Simulation summary

Crystal, Symmetry, System, Theory, Remark, Result, lab value
WTiO4(100) surface, "I-4m2, no. 119", 3.9 Å film, PBE, -, work function 3.96 eV, -
Sn2RhVTe6, -, atomically thin sheet, PBE, -, heat of formation -0.16 eV atom⁻¹, -
TaMn2(10-10) surface, "P63/mmc, no. 194", 4.1 Å film, PBEsol, doubtful, surface energy 3.68 J m-2, -
Al2B2SbP3, "Fmm2, no. 42", -, PBEsol, -, heat of formation -0.06 eV atom⁻¹, -
MoSeTe, "Pm, no. 6", "atomically thin sheet, 1 layer", optB88-vdW, -, electron affinity (EA) 3.75 eV, -
TiSi, Cmmm, "(010) surface, 8.3 Å film", PBEsol, -, mean nearest-neighbour distance 2.620 Å; extent of the slab's atomic coordinates along the surface normal 6.173 Å; minimum distance between any two atoms 2.619 Å, -
W2Mo2SSe7, "Pm, no. 6", "neutral Mo-site vacancy (V_Mo) (next to 6 Se), 24-atom cell, from the pure elements", r2SCAN+D3(BJ), -, E_form 5.22 eV, -
PdNi5, C2/m, -, PBEsol, -, cell length a 8.284 Å; unit-cell parameter b 2.541 Å; unit-cell parameter c 7.015 Å, -
TaSi3C2Ge2, "Pm, no. 6", -, PBE, -, cell length a 5.128 Å; unit-cell parameter b 2.994 Å; unit-cell parameter c 7.624 Å; angle β between the conventional lattice vectors a and c 90.52 deg, -
La2YLuO6(010) surface, "Cm, no. 8", 3.8 Å film, PBE, -, electron affinity (EA) 1.67 eV, -
MgSiP2, Pna21, "(010) surface, 12.1 Å film", PET-OMAD-S (machine-learned potential), -, surface energy 0.78 J m-2, -
corundum-type Ga2O3(0001) surface, -, 4.5 Å film, PBE+D3(BJ), -, electron affinity (EA) 3.92 eV, Ga2O3 (C2/m): electron affinity 4 eV
In2AlGa5O12, "P1, no. 1", -, PBE, -, atomic volume 11.7 Å³/atom, -
YAuGe(11-20) surface, "P63mc, no. 186", 4.4 Å film, PBEsol, -, mean nearest-neighbour distance 2.743 Å; extent of the slab's atomic coordinates along the surface normal 2.526 Å; minimum distance between any two atoms 2.667 Å, -
NiSnSb2, R3m, -, SevenNet-0 (machine-learned potential), -, atomic volume 28.8 Å³/atom, -
MgZn, -, "(100) film, about 8 Å thick ({11-20} on the underlying hexagonal axes)", PBE, -, cell length a 4.845 Å; unit-cell parameter b 4.950 Å; mean nearest-neighbour distance 2.758 Å; thickness t measured between outermost atomic centres 6.251 Å, -
Al4PN2As, "Amm2, no. 38", -, PBE, -, heat of formation -0.62 eV atom⁻¹, -
Co3NiSi8, "Cmmm, no. 65", "neutral antisite Si on the Co sublattice (Si_Co) (site 2 of 2), 24-atom cell", PBE, -, mean density of states in a window of roughly ±0.4 eV centred on E_F 0.247 states/eV per atom, -
rutile HfO2(001) surface, -, 9.6 Å film, WC, -, ionization potential 6.01 eV, -
In2CTe(11-20) surface, "R3m, no. 160", 8.0 Å film, PBEsol, -, electron affinity (EA) 4.30 eV, -
MoN, "P63/mmc, no. 194", "neutral N-site vacancy (V_N), 32-atom cell, N-rich", LDA, doubtful: it includes the strain energy of another functional's geometry, E_form 2.27 eV, -
Cs2HfCl6, "Fm-3m, no. 225", -, rSCAN, doubtful: it includes the strain energy of another functional's geometry, heat of formation -2.32 eV atom⁻¹, -
NbVAsP(100) surface, "Imm2, no. 44", 6.6 Å film, PBE, -, surface energy 2.23 J m-2, -
HfZr3O8, P-42m, "Y substituting for Zr (site 1 of 2), 1 in 6", PBE, -, cell length a 5.167 Å; unit-cell parameter c 5.246 Å; mean dopant-site bond length (CN = 4) 2.270 Å; relative change in volume per atom 1.906 %, -
epsilon-GaTe, -, -, PET-OMat-S+D3(BJ) (machine-learned potential), -, atomic volume 29.8 Å³/atom, GaTe (C2/m): volume 29.94 Å³/atom (diffraction)
alpha-ZrSi(010) surface, "Pnma, no. 62", 9.4 Å film, PET-OMAD-S (machine-learned potential), -, surface energy 1.97 J m-2, -
GaAlAsSb, "P3m1, no. 156", -, PBE, -, heat of formation -0.23 eV atom⁻¹, -
TiCoBi, "F-43m, no. 216", -, SevenNet-l3i5 (machine-learned potential), -, heat of formation -0.29 eV atom⁻¹, -
MgSnSTe, R3m, "Se substituting for S, 1 in 13", LDA, -, cell length a 4.066 Å; unit-cell parameter c 20.23 Å; mean dopant-site bond length (CN = 3) 2.724 Å; relative change in volume per atom 0.466 %, -
Si4GeC3, "P-43m, no. 215", -, PBE, -, atomic volume 12.9 Å³/atom, -
InGaSSe, "R3m, no. 160", "atomically thin sheet, 1 layer", SevenNet-0+D3(BJ) (machine-learned potential), -, cleavage energy 0.29 J m-2, -
β-Si3N4, -, -, PBE, -, calculated density 3.130 g/cm3; mean nearest-neighbour distance 1.745 Å; cell length a 7.664 Å; unit-cell parameter c 2.926 Å; mean nearest-neighbour (NN) distance of silicon for a coordination number of 4 1.747 Å, "density 3.19 g/cm³ (β, hexagonal, theoretical density), a = 7.608, c = 2.911 Å (β (hP14))"